formula, symmetry, case, observed, method, remark, result
CoW, Pm-3m, -, -, HSE12s, not the ground state, electronic density of states near the Fermi level (within about 0.2 eV) 0.467 states/eV per atom; spin polarization near the Fermi level 2.02 %; largest single-site spin moment (m_max) 2.138 μ_B
HgGa4P4Te, R3m, -, -, HSE06 hybrid DFT, -, calculated electronic band gap 0.38 eV
BaCu2HfS4, I222, uniaxial [100] strain of -1.2%, -, r2SCAN meta-GGA, -, largest Hf–ligand distance in the first coordination shell 2.402 Å; mean ε_trans 0.441 %
Zr2TiNb6, Fmmm, at 3 GPa, -, r2SCAN meta-GGA, -, lattice parameter a 4.705 Å; unit-cell parameter b 10.05 Å; lattice constant c 14.19 Å; density 7.801 g/cm3; mean nearest-neighbour distance 2.800 Å; shortest Ti–neighbor distance in the first coordination shell 2.937 Å
Nb3Cu2, I4/mmm, constrained to the V3Cu2 lattice, -, r2SCAN meta-GGA, -, phonon-limited in-plane resistivity ρab at 300 K 14.88 μΩ cm; phonon resistivity ρph parallel to c at T = 300 K 19.95 μΩ cm; electron-phonon coupling constant λ 0.818; electronic MFP λe (T = 300 K) 5.996 nm
ZrCuAl2, P4/mmm, -, -, DFT (PBEsol), -, K0 120 GPa
TlAgCd2F4Cl2, I4mm, under 1 GPa pressure, -, r2SCAN meta-GGA, -, average volume per atom 20.0 Å³/atom
CdIn2S4, I-42m, constrained to the CdIn2Se4 lattice, "unstrained CdIn2S4 (Fd-3m): band gap 2.2 eV (single crystal, 0 K, electrical measurements)", DFT (PBEsol), -, calculated electronic band gap 1.18 eV
K2NiF4-type Rb2MgF4, -, -, -, MACE-MPA-0 (machine-learned potential), -, average volume per atom 17.1 Å³/atom
LuTaO4, Cmcm, -, -, DFT (PBEsol), -, θD from the mean sound velocity 282.5 K
SrZn2Ga3, P6/mmm, -, -, PET-OMat-S (machine-learned potential), -, average volume per atom 20.4 Å³/atom
Zr2In2N, R-3m, -, -, DFT (PBEsol), -, electronic density of states near the Fermi level (within about 0.2 eV) 0.463 states/eV per atom; modulus of rigidity (Hill average) 55.80 GPa; Hill-averaged Young's modulus 143.8 GPa; elastic modulus C11 202.8 GPa; elastic modulus C12 50.82 GPa; elastic modulus C13 72.04 GPa